[DFT-r2SCAN] Zr2Zn2In (Cmmm): phonon-limited resistivity at 300 K along the best direction in r2SCAN = 31.08 μΩ cm, ratio of the highest to the lowest resistivity by direction in r2SCAN = 1.46, phonon-limited resistivity at 77 K by Ziman's formula in r2SCAN = 6.22 μΩ cm, rise of the phonon-limited resistivity with temperature at 300 K in r2SCAN = 0.356 % per K, Drude lifetime of the electrons at 300 K in r2SCAN = 11.9 fs, plasma energy in r2SCAN = 3.35 eV
[PBEsol ΔSCF, scaled to measurement] Sr2BN2F (Pnma): estimated energy of Ce³⁺'s lowest 4f-5d absorption = 2.97 eV
[DFT-HSE06] Tl2TeS3 (Pnma): theoretical band gap = 1.71 eV; vs experiment: smallest direct gap = 1.61 eV (UV/Vis/NIR absorption)
[DFT-HSE06] Cd3ZnSe4 (P-43m): theoretical least direct gap = 1.65 eV, theoretical band gap with spin-orbit coupling = 1.52 eV
[DFT-r2SCAN] Ni3P-type Ta3Ge(110) surface (remark: on (110), next to Ta): barrier to splitting adsorbed H2O in r2SCAN = 0.31 eV, energy of H2O's fragments side by side in r2SCAN = -2.50 eV, transition-state energy for splitting H2O in r2SCAN = -0.654 eV
[DFT-r2SCAN] Th2Co2Tl (P4/mbm), (201) surface: adsorption energy of whole NH3 in r2SCAN = -0.82 eV
[DFT-r2SCAN] SrNiAl2 (Cmcm): volume = 20.9 Å³/atom
[DFT-r2SCAN] Co7RhPd24 (Pm-3m): bulk modulus = 181 GPa
[DFT-HSE06] Pb2ZnO2Cl2 (C2/m): theoretical band gap = 3.53 eV
[DFT-r2SCAN] Mo5Ge3 (I4/mcm): spin polarisation of the current, negative for the minority spin = 0.00 %, lowest plasma frequency of any direction = 2.98 eV, highest plasma frequency of any direction = 3.34 eV, resistivity times mean free path = 17.3 10⁻¹⁶ Ω m², resistivity times mean free path, along the best axis = 14.7 10⁻¹⁶ Ω m², resistivity times mean free path, along the worst axis = 18.9 10⁻¹⁶ Ω m²
[r²SCAN+U] Ca8La8Fe8Sn7SbO48 (P1) (remark: the magnetic order is undecided): net magnetic moment = 0.01 μB/atom
[r²SCAN+D4] Ge4Te3Se (P-1): density = 5.65 g/cm³, energy above competing phases = 51 meV/atom
[DFT-HSE06] BaCo4O8 (R-3m): theoretical least direct gap = 2.47 eV, density = 4.91 g/cm³, energy above competing phases = 45 meV/atom
[HSE06+D3] ZnAlSbTe (R3m): volume = 27.8 Å³/atom
[PBEsol against the same mixture relaxed again] WSi (P4/nmm), compare: mixture: energy in PBEsol above the mixture of its competing phases = -3 meV per atom
[the study of a defect (r²SCAN+rVV10, against HSE06's band edges)] Ge2SiSe6 (C2/c), Bi substituting for Ge: defect's formation energy in mid-gap, under the growth that favours it = 0.95 eV, defect's formation energy in mid-gap on its cheapest site, under the growth that favours it = 0.95 eV
[DFT-HSE06] Mg15BeNb32O96 (C2): theoretical band gap = 5.15 eV
[DFT-r2SCAN] LiNi3Si (Cmcm): formation energy = -0.36 eV/atom
[r²SCAN+D4] tellurite (TeO2), (106) facet: surface energy = 0.31 J/m2
[DFT-r2SCAN] Ir2BeGa (Fm-3m): shear modulus = 120 GPa, Young's modulus = 313 GPa
[r²SCAN+rVV10] MnSn15Te16 (Im-3m), (211) surface: surface energy = 0.42 J/m2
[r²SCAN+rVV10] CuGa2Te4 (I-42m): formation energy = -0.28 eV/atom
[a search for hops corrected in HSE06 (with a learned potential, which alone relaxed some or all structures)] Rb2AlF5 (P4/mmm), ion: F, by: vacancy, directions: 3: migration barrier for F by vacancies in all three directions, by HSE06 = 1.296 eV
[DFT-r2SCAN] Mn2FeGa3 (Cmce): theoretical band gap = 0.00 eV